Formula	Space group	Case	measured	Functional	Remark	Result
In3Ga2P5	P4/mmm	-	-	hybrid DFT (HSE06)	-	density of states within about 0.2 eV of the Fermi level 0.272 states/eV per atom
In3S4	#215	-	-	LDA (VWN)	-	density of states within about 0.2 eV of the Fermi level 0.330 states/eV per atom
Zr2Nb2Ge3	C2/m	+2.25% biaxial strain in the (001) plane	-	DFT (r2SCAN)	-	density of states within about 0.2 eV of the Fermi level 0.416 states/eV per atom; energy relative to the unstrained cell 13.11 meV/atom; mean in-plane stress, positive in tension 4.861 GPa
ScNi2Pt2Au	#44	+2.4% (001) biaxial strain, out-of-plane dimension fixed	-	r²SCAN+rVV10	-	density of states within about 0.2 eV of the Fermi level 0.762 states/eV per atom; energy relative to the unstrained cell 22.12 meV/atom; mean in-plane stress, positive in tension 9.369 GPa
MnFeCo2Pd4	#25	cell parameters taken from MnFeCo2Ni4	-	DFT-PBEsol	-	density of states within about 0.2 eV of the Fermi level 0.837 states/eV per atom; spin polarisation near the Fermi level 12.43 %; largest spin moment on one atom 3.076 μB
V2In	#63	-	-	DFT-PBEsol	-	density of states within about 0.2 eV of the Fermi level 0.970 states/eV per atom
GeV2C2Sn	I-4m2	-	-	DFT (r2SCAN)	-	density of states within about 0.2 eV of the Fermi level 0.592 states/eV per atom; spin polarisation near the Fermi level 66.82 %; largest spin moment on one atom 1.430 μB
Fe3PtNi2	Cmmm	+2.4% shear strain between [001] and [100]	-	DFT-PBEsol	-	density of states within about 0.2 eV of the Fermi level 0.625 states/eV per atom; spin polarisation near the Fermi level -39.42 %; largest spin moment on one atom 2.696 μB; energy relative to the unstrained cell 2.960 meV/atom; shear stress 3.370 GPa
MoCo4Al5	#123	ε_biax = -2.4% in the (001) plane	-	hybrid DFT (HSE06)	-	density of states within about 0.2 eV of the Fermi level 0.328 states/eV per atom; mean in-plane stress, positive in tension -3.740 GPa
Ti3MoC3N	R3m	-0.75% biaxial strain in the (10-10) plane	-	hybrid DFT (HSE06)	-	density of states within about 0.2 eV of the Fermi level 0.287 states/eV per atom
AlCoF6	#148	-	-	DFT-PBEsol	doubtful: the average over energy may be far from the value at the Fermi level itself, and can even change the other way	density of states within about 0.2 eV of the Fermi level 0.786 states/eV per atom
Pt4Pd5	#139	at a pressure of 2 GPa	-	DFT-PBEsol	-	density of states within about 0.2 eV of the Fermi level 1.337 states/eV per atom
IrAg7	#225	at a pressure of 12 GPa	-	hybrid DFT (HSE06)	-	density of states within about 0.2 eV of the Fermi level 0.309 states/eV per atom
SrTlO3	#221	-	-	optB88-vdW	-	density of states within about 0.2 eV of the Fermi level 0.568 states/eV per atom
L10 NiPt	P4/mmm	+4.5% shear strain between [001] and [100]	unstrained Ni0.5Pt0.5 (alloy, Fm-3m): ordered moment = 0.28 μB (for Ni, magnetic diffuse neutron scattering)	r²SCAN+SOC	-	density of states within about 0.2 eV of the Fermi level 1.042 states/eV per atom; largest spin moment on one atom 0.885 μB; largest orbital moment on one atom, in size 0.096 μB
Ga2RuIr	#225	-	-	DFT (r2SCAN)	-	density of states within about 0.2 eV of the Fermi level 0.272 states/eV per atom; shear modulus (Hill average) 109.6 GPa; Young's modulus (Hill average) 285.1 GPa; elastic constant C11 392.5 GPa; elastic constant C12 161.9 GPa; elastic constant C44 105.9 GPa
molybdenum mononitride	#62	-1.6% [001] uniaxial strain	-	DFT (r2SCAN)	-	density of states within about 0.2 eV of the Fermi level 0.371 states/eV per atom; energy relative to the unstrained cell 3.556 meV/atom; uniaxial stress, positive in tension -7.038 GPa
Cr2Ta2C3	C2/m	-	-	DFT (r2SCAN)	-	density of states within about 0.2 eV of the Fermi level 0.460 states/eV per atom; shear modulus (Hill average) 169.8 GPa; Young's modulus (Hill average) 419.3 GPa; Poisson's ratio (Hill average) 0.235; longitudinal speed of sound in a polycrystal 6.670 km/s; transverse speed of sound in a polycrystal 3.926 km/s
Nb3GaN	#63	ε_biax = -0.8% in the (001) plane	-	DFT-PBEsol	-	density of states within about 0.2 eV of the Fermi level 0.502 states/eV per atom; energy relative to the unstrained cell 2.261 meV/atom; mean in-plane stress, positive in tension -3.225 GPa
Ca2IrO4	#139	-	-	DFT (LDA)	-	density of states within about 0.2 eV of the Fermi level 0.481 states/eV per atom; shear modulus (Hill average) 64.57 GPa; Young's modulus (Hill average) 173.3 GPa; elastic constant C11 316.2 GPa; elastic constant C12 165.1 GPa; elastic constant C13 83.81 GPa
Sc4BiSe3	#47	-1.2% [010] uniaxial strain	-	LAK	-	density of states within about 0.2 eV of the Fermi level 0.552 states/eV per atom
Ti6CoS2	#189	-	-	DFT (r2SCAN)	-	density of states within about 0.2 eV of the Fermi level 0.600 states/eV per atom
RuFe2AlC	#123	-	-	DFT-PBEsol	-	density of states within about 0.2 eV of the Fermi level 0.931 states/eV per atom; spin polarisation near the Fermi level -45.15 %; shear modulus (Hill average) 111.9 GPa; Young's modulus (Hill average) 268.3 GPa; elastic constant C11 383.6 GPa; elastic constant C12 30.59 GPa
MnNbZn4	#216	cell parameters taken from TiNbZn4	-	TASK	-	density of states within about 0.2 eV of the Fermi level 0.245 states/eV per atom; spin polarisation near the Fermi level 37.73 %; largest spin moment on one atom 3.952 μB
Sc3NiZn2	#123	-	-	DFT (r2SCAN)	-	density of states within about 0.2 eV of the Fermi level 0.654 states/eV per atom
Ti2TaAl	#123	-	-	hybrid DFT (HSE06)	-	density of states within about 0.2 eV of the Fermi level 0.626 states/eV per atom; mean Fermi velocity 4.996 10⁵ m/s
LaCuO3	#167	-	-	DFT-PBEsol	-	density of states within about 0.2 eV of the Fermi level 0.262 states/eV per atom
Pt5NiGeSi2	I-4m2	-	-	BEEF-vdW	-	density of states within about 0.2 eV of the Fermi level 0.338 states/eV per atom
TiNi5Cu2	I4/mmm	-1.6% biaxial strain in the (001) plane	-	DFT (r2SCAN)	doubtful: the average over energy may be far from the value at the Fermi level itself, and can even change the other way	density of states within about 0.2 eV of the Fermi level 0.722 states/eV per atom
W2MoCo2Si4	#156	-	-	DFT-PBEsol	-	density of states within about 0.2 eV of the Fermi level 0.326 states/eV per atom; shear modulus (Hill average) 51.86 GPa; Young's modulus (Hill average) 143.3 GPa; elastic constant C11 260.2 GPa; elastic constant C12 182.5 GPa; elastic constant C13 155.9 GPa
B19 MoPt	-	-0.5% [100] uniaxial strain	-	hybrid DFT (HSE06)	-	density of states within about 0.2 eV of the Fermi level 0.397 states/eV per atom; mean Fermi velocity 5.807 10⁵ m/s; energy relative to the unstrained cell 0.633 meV/atom; uniaxial stress, positive in tension -2.829 GPa
MnAgCuAl	#216	ε_biax = +2% in the (001) plane	-	DFT (LDA)	-	density of states within about 0.2 eV of the Fermi level 0.348 states/eV per atom; mean Fermi velocity 7.408 10⁵ m/s; spin polarisation near the Fermi level -5.62 %; largest spin moment on one atom 3.327 μB; magnetocrystalline anisotropy (positive for an easy axis) 0.003 meV/atom; magnetocrystalline anisotropy per volume (positive for an easy axis) 0.031 MJ/m³